{"compound": "Na3LiCl2I2", "space_group": "C2", "method": "r²SCAN", "average bond length from Li to its 2 closest atoms [Å]": 2.363, "average bond length from Na to its 2 closest atoms [Å]": 2.689}
{"compound": "SrAuZn2Sn", "space_group": "I4mm", "method": "SevenNet-l3i5 (machine-learned potential)", "elastic constant C44 [GPa]": 4.02, "Poisson's ratio ν_H in the Hill approximation": 0.441, "polycrystalline longitudinal sound velocity [km s⁻¹]": 2.870, "isotropic aggregate V_S [km s⁻¹]": 0.929, "Debye temperature from elastic constants [K]": 109.7}
{"compound": "ZrGe2S2Se4", "space_group": "C2", "system": "on the lattice of ZrHf2S2Se4", "method": "rVV10", "density of electronic states g(E) within roughly 0.2 eV on either side of the Fermi level [states/eV per atom]": 0.336}
{"compound": "InSbSSe2", "space_group": "P3m1", "method": "rVV10", "atomic volume [A^3/atom]": 26.5}
{"compound": "CaPt2GaGe", "space_group": "I4mm", "method": "r²SCAN", "ΔH_f [eV atom⁻¹]": -0.84}
{"compound": "EuOH", "space_group": "R-3m", "system": "(0001) biaxial strain, ε = -3%", "method": "r²SCANh", "net magnetic moment μ [μB/atom]": 2.00}
{"compound": "Ti2CoGa", "space_group": "F-43m", "method": "LDA", "lowest zone-center optical phonon frequency (negative if imaginary) [cm-1]": 170.3}
{"compound": "Al2GaP3", "space_group": "R3", "method": "PBEsol", "atomic volume [A^3/atom]": 20.4}
{"compound": "SnO", "space_group": "Pmn21", "system": "(001) biaxial strain, ε = +2%", "method": "LDA", "remark": "doubtful: it relaxed to a cell whose proportions differ from the given one's by over 8%; without LO-TO splitting", "highest phonon wavenumber at q = 0 (without LO–TO splitting) [cm-1]": 480}
{"compound": "BaSr2Al4O9", "space_group": "R-3m", "method": "LDA", "remark": "doubtful: it includes the strain energy of another functional's geometry", "ΔH_f [eV atom⁻¹]": -3.22}
{"compound": "PbGeAs2", "space_group": "I-42d", "method": "LDA", "atomic volume [A^3/atom]": 25.0}
{"compound": "In2Te5(I)", "experiment": "In2Te5 (C2/c): volume = 35.19 Å³/atom (diffraction)", "method": "optB88-vdW", "remark": "doubtful", "atomic volume [A^3/atom]": 36.7}